Simulation summary

Calculations on Sr2MnReO6 (space group Fm-3m) with r2SCAN (remark: doubtful) yield a mean atomic volume of 12 Å^3/atom.
Calculations on Mg₂ScPt₉ (space group R-3m) with MS1 yield a DOS near EF (about ±0.4 eV) of 0.626 states/eV per atom.
With mBEEF, we obtain for BaSn₅ (space group P6/mmm) a computed VBM–CBM gap of 0.0 eV. In the lab, it shows a band gap of 0 eV (a metal, no gap).
Calculations on BeSiN₂ (beryllium silicon nitride) (space group Pmn2₁) with r2SCAN yield a density of 3.179 g/cc and a mean distance to the closest neighbouring atom of 1.706 angstrom. In the lab, BeSiN2 (wurtzite, P63mc) shows a density of 3.24 g/cm³ (X-ray density).
With MACE-MPA-0 (machine-learned potential), we obtain for Ti₃Se₄ (space group C2/m) a mean atomic volume of 20 Å^3/atom.
Calculations on VPd5 (space group Cmmm) (-2.4% biaxial strain in the (100) plane) with PBEsol yield a mean atomic volume of 14 Å^3/atom.
Calculations on C₂MgN₂Se₂ (space group P2₁/c) (1.5 GPa) with rVV10 yield a hole eff. mass (directional harmonic avg.) of 0.821 m_e.
With CHGNet 0.3.0 (machine-learned potential), we obtain for ordered Si₀.₅Sn₀.₅ (space group P-3m1) (under uniaxial strain of +1% in the [11-20] direction) an elastic strain energy of 0.265 meV atom⁻¹ and a uniaxial stress (tension positive) of 0.175 GPa.
With PBEsol, we obtain for gamma''-NbNi₃ (space group I4/mmm) (biaxially strained by +1.5% in the (001) plane) a DOS near EF (about ±0.2 eV) of 0.436 states/eV per atom, a mean magnitude of the group velocity on the Fermi surface of 3.930 10⁵ m/s, an elastic strain energy of 5.027 meV atom⁻¹ and a direction-averaged in-plane stress σip (positive for tension) of 4.623 GPa.
Calculations on Co₄RhNiAl₆ (space group Imm2) with HSE12s yield a net magnetic moment μ of 0.4 Bohr magnetons per atom.
With HSE06, we obtain for Y2C3N6 (space group R-3c) (+1.2% biaxial strain in the (0001) plane) an ε⊥ (normal to the (0001) plane) of -0.633 %.
With LDA, we obtain for InAl4Sb2As3 (space group I-4m2) (remark: without LO-TO splitting) a highest-frequency Γ mode without LO–TO splitting of 364 1/cm.
Calculations on InAl2Sb3 (space group Imm2) with mBJ (remark: doubtful) yield an electron effective mass m* of 0.09 m_e.
Calculations on VW₄Si₃ (space group I4/mcm) with PBEsol yield a DOS near EF (about ±0.4 eV) of 0.538 states/eV per atom.
Calculations on tetragonal NaTaO3 (space group P4/mbm) with MACE-MPA-0+D3(BJ) (machine-learned potential) yield an enthalpy of formation of -2.9 eV atom⁻¹. Measurements on NaTaO3 (orthorhombic perovskite, Pnma) find a formation enthalpy of -1378 kJ/mol (powder, 298 K, oxide melt solution calorimetry with thermochemical cycle).
With v2-sregTM, we obtain for Pb₂CoO₂Cl₂ (space group I4/mmm) a net magnetic moment μ of 0.4 Bohr magnetons per atom.